First-principles data

- CaMgZn4As4 in P2/m, -3.6% biaxial strain in the (001) plane, other dimensions held: DFT-PBEsol mean distance to the nearest neighbour 2.519 Å, shortest distance from Zn to its first shell of neighbours 2.430 Å, longest distance from Zn to its first shell of neighbours 2.871 Å
- B6N5Sb in P-62m: DFT (LDA) volume 10.4 Å³/atom
- AuBi3 in P4/mmm, at 1 GPa: DFT-PBEsol lattice constant a 3.133 Å, lattice constant c 12.07 Å, density 11.55 g/cm³, mean distance to the nearest neighbour 2.848 Å, shortest distance from Bi to its first shell of neighbours 2.752 Å, longest distance from Bi to its first shell of neighbours 3.282 Å
- ordered Mo0.5W0.5SSe in P3m1: PW91 (remark: doubtful: it includes the strain energy of another functional's geometry) formation energy -0.72 eV/atom
- V2Mo11Co13 in R-3m: DFT-PBE formation energy -0.04 eV/atom
- NaCl-type YSe, at 3 GPa: DFT-r2SCAN volume 23.1 Å³/atom; vs measured: YSe (Fm-3m) at ambient pressure: volume 23.76 Å³/atom (diffraction)
- CdPb5O6, sheet: PW91 (remark: doubtful) ionization energy 4.61 eV
- NbP in Fm-3m: PET-OMAD-S (machine-learned potential) shear modulus (Hill average) 50.33 GPa, Young's modulus (Hill average) 138.0 GPa, energy relative to the I41md structure 422.3 meV/atom, Poisson's ratio (Hill average) 0.371, longitudinal speed of sound in a polycrystal 6.172 km/s, transverse speed of sound in a polycrystal 2.791 km/s